First-principles data

[HSE06 hybrid DFT] USn in I41/amd (remark: doubtful: it relaxed to a cell whose proportions differ from the given one's by over 8%): calculated band gap = 0.0 eV
[DFT (PBEsol)] ordered K0.5Na0.5NbSe3 in Pmm2: density = 4.636 g/cm³, mean distance to the nearest neighbour = 2.580 Å, lattice constant a = 4.819 Å, lattice constant b = 7.229 Å, lattice constant c = 7.421 Å, mean distance from the Se site to its 2 nearest neighbours = 2.598 Å
[PBE+U] CaVB3O7 in Cmme: formation energy = -3.0 eV per atom
[rSCAN] ordered Cs2SnCl2I0.5Br1.5 in Amm2 (remark: doubtful: it includes the strain energy of another functional's geometry): formation energy = -1.7 eV per atom
[r2SCAN meta-GGA] NbV5 in Cmmm, -1.5% biaxial strain in the (001) plane, other dimensions held: density of states within about 0.2 eV of the Fermi level = 1.578 states/eV per atom, energy relative to the unstrained cell = 8.242 meV/atom, mean in-plane stress, positive in tension = -6.540 GPa
[AM05] YRu in Pm-3m, -0.75% uniaxial strain parallel to [111]: volume = 19 Å³ per atom
[rVV10] Sb2Se2Te in R-3m, +2% uniaxial strain along [11-20], other dimensions held (remark: doubtful: the gap is so narrow that the bands may be crossed or inverted): calculated band gap = 0.1 eV
[DFT (PBEsol)] Ba3ZrTi2O9 in Amm2, at 3 GPa: calculated smallest direct gap = 2.191 eV
[DFT-LDA] MnFe2PtNi4 in P4/mmm (remark: without LO-TO splitting): highest zone-center phonon = 285 cm⁻¹
[HSE06 hybrid DFT] indium orthoniobate (InNbO4) in P2/c, biaxial ε_∥ = +2%, (001) plane: lattice constant a = 4.944 Å, lattice constant b = 5.906 Å, lattice constant c = 5.051 Å, density = 6.120 g/cm³, mean distance to the nearest neighbour = 1.951 Å, shortest distance from O to its first shell of neighbours = 1.881 Å; vs experiment: InNbO4 (P2/c): a = 4.836, b = 5.771, c = 5.144 Å (powder X-ray diffraction, on the paper's own axes)
[DFT (PBEsol)] ordered In0.125Al0.875As0.875P0.125 in Cm, pressurized to 4 GPa: hole mass (harmonic mean over directions) = 0.276 m_e
[HSE06 hybrid DFT] Sc2GeTe in P63/mmc: calculated band gap = 0.0 eV